First-principles data

Compound, Space group, Theory, Remark, Result, observed
orthorhombic Ba4Mn3O10, Cmce, r2SCAN meta-GGA, -, maximum magnetic moment on an individual atom 2.43 μ_B; volume magnetization μ_0M 0.00 T; ferromagnetic stabilization energy relative to the lowest competing magnetic order -38 meV per magnetic atom, "ordered moment 2.23 μB (orthorhombic, zigzag chains of face-sharing trimers, powder, for Mn, neutron diffraction)"
tetragonal FeNi31, I4/mmm, r2SCAN meta-GGA, -, maximum magnetic moment on an individual atom 3.10 μ_B; volume magnetization μ_0M 0.87 T; magnitude of the spin polarization at the Fermi level 75 %; ferromagnetic stabilization energy relative to the lowest competing magnetic order 40 meV per magnetic atom, -
B2 NdCd, -, r2SCAN meta-GGA, 4f moments left out, maximum magnetic moment on an individual atom 0.23 μ_B; volume magnetization μ_0M 0.10 T; magnitude of the spin polarization at the Fermi level 35 %; ferromagnetic stabilization energy relative to the lowest competing magnetic order 19 meV per magnetic atom, -
tetragonal MgMnGe, P4/nmm, r2SCAN meta-GGA, -, maximum magnetic moment on an individual atom 3.58 μ_B; volume magnetization μ_0M 0.00 T; magnitude of the spin polarization at the Fermi level 0.00 %; ferromagnetic stabilization energy relative to the lowest competing magnetic order -150 meV per magnetic atom, "ordered moment 3.3 μB (powder, for Mn, 2 K, neutron diffraction)"
monoclinic NiCrTe4, P2/m, r²SCAN+rVV10, -, maximum magnetic moment on an individual atom 2.98 μ_B; volume magnetization μ_0M 0.00 T; magnitude of the spin polarization at the Fermi level 0.00 %; ferromagnetic stabilization energy relative to the lowest competing magnetic order -25 meV per magnetic atom, -
triclinic Cd15CrSi16N32, P1, r2SCAN meta-GGA, the magnetic order is undecided, maximum magnetic moment on an individual atom 3.11 μ_B; volume magnetization μ_0M 0.06 T; ferromagnetic stabilization energy relative to the lowest competing magnetic order 0.0 meV per magnetic atom, -
rhombohedral Nb7Fe6, R-3m, r²SCAN+rVV10, -, maximum magnetic moment on an individual atom 2.41 μ_B; volume magnetization μ_0M 0.00 T; magnitude of the spin polarization at the Fermi level 0.00 %; ferromagnetic stabilization energy relative to the lowest competing magnetic order -55 meV per magnetic atom, -
triclinic Mn16GeSi15O48, P1, r²SCAN+U, -, maximum magnetic moment on an individual atom 4.23 μ_B; volume magnetization μ_0M 0.00 T; ferromagnetic stabilization energy relative to the lowest competing magnetic order -15 meV per magnetic atom, -
monoclinic Mn2NbS6, C2/m, r²SCAN+rVV10, the magnetic order is undecided, maximum magnetic moment on an individual atom 2.78 μ_B; volume magnetization μ_0M 0.36 T; magnitude of the spin polarization at the Fermi level 74 %; ferromagnetic stabilization energy relative to the lowest competing magnetic order 1 meV per magnetic atom, -
triclinic Ca23Ge4AsO32, P1, HSE06 hybrid DFT, the magnetic order is undecided, maximum magnetic moment on an individual atom 0.14 μ_B; volume magnetization μ_0M 0.01 T, -
rhombohedral Sr6Ca7, R-3m, r2SCAN meta-GGA, -, maximum magnetic moment on an individual atom 0.07 μ_B; volume magnetization μ_0M 0.01 T; magnitude of the spin polarization at the Fermi level 3 %; ferromagnetic stabilization energy relative to the lowest competing magnetic order 99 meV per magnetic atom, -
Fe5Ga2Si, I4/mmm, r2SCAN meta-GGA, -, maximum magnetic moment on an individual atom 2.62 μ_B; volume magnetization μ_0M 0.00 T; magnitude of the spin polarization at the Fermi level 0.00 %; ferromagnetic stabilization energy relative to the lowest competing magnetic order -37 meV per magnetic atom, -
hexagonal GdPt2Zn3, P6/mmm, r2SCAN meta-GGA, the magnetic order is undecided, maximum magnetic moment on an individual atom 7.15 μ_B; volume magnetization μ_0M 0.85 T; magnitude of the spin polarization at the Fermi level 2 %; ferromagnetic stabilization energy relative to the lowest competing magnetic order 4 meV per magnetic atom, -
cubic HfTaV4, F-43m, r2SCAN meta-GGA, the magnetic order is undecided, maximum magnetic moment on an individual atom 0.30 μ_B; volume magnetization μ_0M 0.24 T; magnitude of the spin polarization at the Fermi level 56 %; ferromagnetic stabilization energy relative to the lowest competing magnetic order 1 meV per magnetic atom, -
orthorhombic ZrMnFe, Amm2, r2SCAN meta-GGA, -, maximum magnetic moment on an individual atom 3.12 μ_B; volume magnetization μ_0M 0.72 T; magnitude of the spin polarization at the Fermi level 10 %; ferromagnetic stabilization energy relative to the lowest competing magnetic order -34 meV per magnetic atom, -
tetragonal UIrGa5, P4/mmm, DFT (PBEsol), -, maximum magnetic moment on an individual atom 1.63 μ_B; volume magnetization μ_0M 0.00 T; magnitude of the spin polarization at the Fermi level 0.00 %; ferromagnetic stabilization energy relative to the lowest competing magnetic order -75 meV per magnetic atom, -
rhombohedral CrGeTe3, R-3, r²SCAN+rVV10, -, maximum magnetic moment on an individual atom 3.20 μ_B; volume magnetization μ_0M 0.25 T; ferromagnetic stabilization energy relative to the lowest competing magnetic order 2 meV per magnetic atom, "ordered moment 3 μB (layered van der Waals crystal, ferromagnetic, single crystal, for Cr, 10 K, magnetization), net moment 0.6 μB/atom (roughly, at 2 K, by SQUID magnetometry, on a single crystal)"
orthorhombic Er2Co2Sn, Immm, r2SCAN meta-GGA, 4f moments left out, maximum magnetic moment on an individual atom 1.31 μ_B; volume magnetization μ_0M 0.18 T; magnitude of the spin polarization at the Fermi level 44 %; ferromagnetic stabilization energy relative to the lowest competing magnetic order 20 meV per magnetic atom, -
Ba3La8AuF32, Cm, DFT (PBEsol), the magnetic order is undecided, maximum magnetic moment on an individual atom 0.55 μ_B; volume magnetization μ_0M 0.02 T; ferromagnetic stabilization energy relative to the lowest competing magnetic order 0.0 meV per magnetic atom, -
TbY2Ni, Pnma, r2SCAN meta-GGA, 4f moments left out, maximum magnetic moment on an individual atom 0.07 μ_B; volume magnetization μ_0M 0.08 T; magnitude of the spin polarization at the Fermi level 3 %; ferromagnetic stabilization energy relative to the lowest competing magnetic order 5 meV per magnetic atom, -
Y4RhGa3, Pmm2, r2SCAN meta-GGA, the magnetic order is undecided, maximum magnetic moment on an individual atom 0.09 μ_B; volume magnetization μ_0M 0.05 T; magnitude of the spin polarization at the Fermi level 11 %, -
hexagonal Co3GaSn2, P6/mmm, r2SCAN meta-GGA, -, maximum magnetic moment on an individual atom 1.19 μ_B; volume magnetization μ_0M 0.00 T; magnitude of the spin polarization at the Fermi level 0.00 %; ferromagnetic stabilization energy relative to the lowest competing magnetic order -30 meV per magnetic atom, -
ZrFeCo, Imma, r2SCAN meta-GGA, -, maximum magnetic moment on an individual atom 2.56 μ_B; volume magnetization μ_0M 0.75 T; magnitude of the spin polarization at the Fermi level 14 %; ferromagnetic stabilization energy relative to the lowest competing magnetic order 35 meV per magnetic atom, -
Ho3AlC3, P3m1, r²SCAN+D4, 4f moments left out; the magnetic order is undecided, maximum magnetic moment on an individual atom 0.21 μ_B; volume magnetization μ_0M 0.00 T; magnitude of the spin polarization at the Fermi level 0.00 %; ferromagnetic stabilization energy relative to the lowest competing magnetic order -1 meV per magnetic atom, -
rhombohedral Zn8Ga15WO32, R-3m, r²SCANh, the magnetic order is undecided, maximum magnetic moment on an individual atom 1.44 μ_B; volume magnetization μ_0M 0.06 T, -
triclinic Gd7Ti8O26, P1, r²SCAN+U, the magnetic order is undecided, maximum magnetic moment on an individual atom 6.83 μ_B; volume magnetization μ_0M 0.17 T; ferromagnetic stabilization energy relative to the lowest competing magnetic order -2 meV per magnetic atom, -
GdCo3Ga2, P6/mmm, r2SCAN meta-GGA, the magnetic order is undecided, maximum magnetic moment on an individual atom 7.22 μ_B; volume magnetization μ_0M 0.51 T; magnitude of the spin polarization at the Fermi level 31 %; ferromagnetic stabilization energy relative to the lowest competing magnetic order -42 meV per magnetic atom, -
trigonal Ni4Ta2O9, P-3c1, r²SCAN+U, -, maximum magnetic moment on an individual atom 1.70 μ_B; volume magnetization μ_0M 0.00 T; ferromagnetic stabilization energy relative to the lowest competing magnetic order -7 meV per magnetic atom, -
monoclinic Zn15IrO12S4, Cm, r2SCAN meta-GGA, the magnetic order is undecided, maximum magnetic moment on an individual atom 0.48 μ_B; volume magnetization μ_0M 0.03 T; ferromagnetic stabilization energy relative to the lowest competing magnetic order -2 meV per magnetic atom, -
tetragonal NiRhAs, P4mm, r2SCAN meta-GGA, the magnetic order is undecided, maximum magnetic moment on an individual atom 0.90 μ_B; volume magnetization μ_0M 0.07 T; magnitude of the spin polarization at the Fermi level 33 %; ferromagnetic stabilization energy relative to the lowest competing magnetic order 1 meV per magnetic atom, -
TiTaC, P3m1, r2SCAN meta-GGA, -, maximum magnetic moment on an individual atom 0.14 μ_B; volume magnetization μ_0M 0.15 T; magnitude of the spin polarization at the Fermi level 36 %, -
rhombohedral GdHBrF, R-3m, r²SCAN+rVV10, -, maximum magnetic moment on an individual atom 6.85 μ_B; volume magnetization μ_0M 0.00 T; ferromagnetic stabilization energy relative to the lowest competing magnetic order -3 meV per magnetic atom, -